Calculated properties

Q: What does r2SCAN give for Ca3TeO4Br2 in Amm2, No. 38?
A: The theoretical bandgap energy is 4.07 eV.

Task: estimate the HSE06 result for LiTlPbF4 (lithium thallium lead fluoride) in P21/m, No. 11.
Answer: theoretical bandgap energy 5.34 eV

Q: What does r2SCAN give for Ti4Nb3Pt2 intermetallic in P-3m1, No. 164?
A: The theoretical bandgap energy is 0.00 eV.

Task: estimate the HSE06 result for TiTeSe in C2/m, No. 12.
Answer: theoretical bandgap energy 0.00 eV

Task: estimate the HSE06 result for Na3LiZr3Se8 (sodium lithium zirconium selenide) in R-3m, No. 166.
Answer: theoretical bandgap energy 1.15 eV

Task: estimate the HSE06 result for Rb2TlNiF6 (rubidium thallium nickel fluoride) in R-3, No. 148.
Answer: theoretical bandgap energy 1.60 eV

Task: estimate the HSE06 result for SrMgRh4 in F-43m.
Answer: theoretical bandgap energy 0.00 eV

Q: What does HSE06 give for Ba4Sb2O in P21/m?
A: The theoretical bandgap energy is 1.43 eV.

Task: estimate the HSE06 result for FeBr3 in R-3.
Answer: theoretical bandgap energy 2.27 eV

Q: What does HSE06 give for RbScVCl6 (rubidium scandium vanadium chloride) in P-31c, No. 163?
A: The theoretical bandgap energy is 3.33 eV.

Q: What does r2SCAN give for GdTc3O12 (gadolinium technetium oxide) in R3c, No. 161?
A: The theoretical bandgap energy is 3.78 eV.

Task: estimate the HSE06 result for MnI3 (manganese iodide) in C2/m, No. 12.
Answer: theoretical bandgap energy 0.00 eV

Q: What does r2SCAN+rVV10 give for C10H13Br2N in Fdd2?
A: The theoretical bandgap energy is 3.27 eV.

Task: estimate the HSE06 result for MgV4O10 (magnesium vanadium oxide) in P-1, No. 2.
Answer: theoretical bandgap energy 3.07 eV

Q: What does HSE06 give for Sm3FeGaS7 (samarium iron gallium sulfide) in P63, No. 173 (remark: 4f levels left out)?
A: The theoretical bandgap energy is 2.50 eV.

Q: What does HSE06 give for Mg2Ge (magnesium germanide) in P-62m, No. 189?
A: The theoretical bandgap energy is 0.00 eV.
In experiments on Mg2Ge (Fm-3m), the band gap is 0.57 eV (optical indirect gap).